Calculated properties

Task: estimate the PBE+D3(BJ) result for hexagonal NbSeTe in P6_3mc, no. 186 (remark: doubtful).
Answer: density of electronic states g(E) within roughly 0.4 eV on either side of the Fermi level 0.764 states/eV per atom

Task: estimate the DFT-LDA result for hexagonal FeP in P6_3/mmc, no. 194 (remark: without LO-TO splitting).
Answer: top zone-centre optical mode 379 cm⁻¹

Experimentally, HfSiTe (P4/nmm) has a = 3.67, c = 9.73 Å and a density of 8.47 g/cm³ (calculated from lattice parameters).
Q: What does PBE+D3(BJ) give for tetragonal HfSiTe in P4/nmm, no. 129?
A: The unit-cell edge length a is 3.640 Å, the c is 9.464 Å, the crystal density is 8.852 g cm⁻³, the mean nearest-neighbor separation is 2.745 Å, the shortest bond length from Te to its first coordination sphere is 2.894 Å and the first-shell Te bond distance (max.) is 2.894 Å.

Q: What does DFT (PBEsol) give for monoclinic Pb3Hg2Te5 in C2/m, no. 12 ((100) biaxial strain, ε = +1.2%)?
A: The unit-cell edge length a is 14.40 Å, the unit-cell edge length b is 4.509 Å, the c is 10.94 Å, the crystal density is 8.916 g cm⁻³, the mean nearest-neighbor separation is 3.097 Å and the shortest bond length from Pb to its first coordination sphere is 3.162 Å.

Task: estimate the DFT-LDA result for trigonal Mo2Se3Te in P3m1, no. 156 ((0001) biaxial strain, ε = -0.5%).
Answer: effective mass of electrons 0.50 mₑ

Q: What does PET-MAD-S 1.6 (machine-learned potential) give for trigonal Ta2NbCrN4 in P3m1, no. 156 ((0001) biaxial strain, ε = +3.6%)?
A: The mean atomic volume is 12.0 Å³ per atom.

Q: What does PBE+D3(BJ) give for AlB5N6 in R32 (+1% biaxial strain in the (0001) plane)?
A: The unit-cell edge length a is 4.572 Å, the c is 19.35 Å, the crystal density is 2.348 g cm⁻³, the mean nearest-neighbor separation is 1.501 Å, the shortest bond length from Al to its first coordination sphere is 1.747 Å and the first-shell Al bond distance (max.) is 1.747 Å.

Q: What does PBE+D3(BJ) give for 2H-AlP?
A: The hole effective mass m_h* harmonically averaged over directions is 0.444 mₑ.

Measurements on CsMnF3 (Pm-3m) find an ordered moment of 4.77 μB (for Mn, 10 K, neutron powder diffraction).
Q: What does DFT (PBE) give for cubic CsMnF3 (remark: not the ground state)?
A: The largest local magnetic moment (spin contribution) is 4.950 μ_B.

Task: estimate the PBE+D3(BJ) result for trigonal AuInTe2 in P3m1, no. 156 (remark: doubtful: it includes the strain energy of another functional's geometry).
Answer: formation energy per atom -0.08 eV atom⁻¹

Task: estimate the DFT-LDA result for tetragonal ScGaN2 in P4/mmm, no. 123 (uniaxial [100] strain of -1.6%).
Answer: mean atomic volume 10.1 Å³ per atom

Q: What does r2SCAN meta-GGA give for WC-type NbN in P-6m2 (+1% uniaxial strain along [0001]) (remark: without LO-TO splitting)?
A: The top zone-centre optical mode is 517 cm⁻¹.